Computed values

| formula | symmetry | case | theory | result | experiment |
|---|---|---|---|---|---|
| orthorhombic GeS | Pnma | start: r²SCAN | G0W0 from r2SCAN | lowest direct QP gap from one-shot GW starting from r2SCAN 1.84 eV; E$_{g}$,dir − E$_{g}$ (G0W0 on r2SCAN) 0.18 eV | smallest direct gap 1.6 eV (single crystal, room-temperature absorption) |
| Ta$_{2}$Cr$_{3}$Si | P6$_{3}$/mmc | - | DFT (PBEsol) | cell volume per atom 13.4 Å^3/atom | - |
| Lu$_{2}$ScNi$_{9}$ (01$\bar{1}$2) surface | R3m | - | r2SCAN meta-GGA | γ$_{surf}$ 2.06 J/m^2 | - |
| C$_{6}$H$_{8}$N$_{4}$S | P2$_{1}$/c | - | G0W0 from r2SCAN, before the exciton | calculated G0W0 band gap without excitonic effects 5.08 eV | - |